Simulation summary

compound  space group  case  method  remark  atomic volume [A^3/atom]  measured
ordered Sc₂P₀.₅As₀.₅Bi  P2/m  at 0.5 GPa  DFT-PBEsol  -  22  -
Si  C2/m  -1% uniaxial strain along [100]  spline MEAM (force field)  -  20  unstrained Si (Fd-3m): volume = 20.02 Å³/atom (diffraction)
SnZnS₂  R3m  -0.75% biaxial strain in the (0001) plane  r2SCAN+rVV10  -  24  -
BaCu2TiS3Se  P1  -  PET-MAD-S 1.6 (machine-learned potential)  -  23  -
HgPbSnSe₃  P3m1  -  DFT-PBEsol  -  26  -
orthorhombic VIr  -  -0.5% uniaxial strain along [100]  SevenNet-l3i5 (machine-learned potential)  doubtful: it relaxed to a cell whose proportions differ from the given one's by over 8%  14  unstrained VIr (Cmmm): volume = 13.67 Å³/atom (diffraction)
ScCu₄Ga  F4̄3m  -  HSE12s  -  14  -
AlB2-type CrB₂  -  -  DFT-HSE06  -  8  volume = 7.82 Å³/atom (diffraction)
Ca₂NF  R3̄m  -  DFT-PBEsol  -  15  -
Sn2S3Te  P-3m1  +1% biaxial strain in the (0001) plane  BEEF-vdW  -  29  -
Sr₃Ca₃CoCu₂Al₃  Cm  -  r2SCAN+rVV10  -  30  -
LiCd₂GaS₄  I4̄2m  +1.5% biaxial strain in the (001) plane  DFT-r2SCAN  -  23  -
Ta4Nb4MnFe  Cmmm  +0.8% uniaxial strain along [010]  DFT-r2SCAN  -  16  -
CdPbGePAs  P1  -  vdW-DF2  -  29  -
InGaNAs  Pmc2₁  -  DFT-r2SCAN  -  19  -
wurtzite ZnS  P6₃mc  -1.6% uniaxial strain along [11-20]  DFT-PBEsol  -  19  unstrained ZnS (P63mc): volume = 19.81 Å³/atom (diffraction)
TiPtZn  P4/nmm  -  r2SCAN+SOC  -  16  -
ZrGaAl₂  I4/mmm  -  DFT-PBEsol  -  17  -
TaNi3  Fmmm  -  DFT-PBEsol  -  12  TaNi3 (Pmmn): volume = 12.22 Å³/atom (diffraction)
RhCu₂In  P4/mmm  +2.4% uniaxial strain along [001]  DFT (LDA)  -  14  -
CsHgBiF₆  P312  -  DFT-PBEsol  -  23  -
hcp Mg  P63/mmc  -3.6% uniaxial strain along [11-20]  DFT-r2SCAN  -  22  unstrained Mg (P63/mmc): volume = 23.24 Å³/atom (diffraction)
Zr₂SnPtSe₈  P3m1  +1% biaxial strain in the (0001) plane  BEEF-vdW  -  28  -
2H-WS2  P63/mmc  +1% uniaxial strain along [11-20]  optB88-vdW  -  19  unstrained WS2 (P63/mmc): volume = 17.68 Å³/atom (diffraction)
Ta₄ZrNbW₂Co₄  Amm2  +1.5% biaxial strain in the (001) plane  r2SCAN+SOC  -  15  -
CaMg₂La  Fm3̄m  -  DFT-HSE06  -  32  -
Y₄RuNi  I422  -  DFT-HSE06  -  24  -
A15 Nb3Sn  Pm-3n  -  DFT-HSE06  -  18  volume = 18.42 Å³/atom (diffraction)
YbNi₄Cd  F4̄3m  -3% biaxial strain in the (111) plane  r2SCAN+SOC  -  13  -
Sc4NO3  Pm-3m  -  TPSS  -  11  -
Ca₄BiTeSBr  I4̄m2  -  DFT-PBEsol  -  29  -
SrCO₃  C2/m  -  DFT-r2SCAN  -  14  SrCO3 (Pnma): volume = 12.95 Å³/atom (diffraction)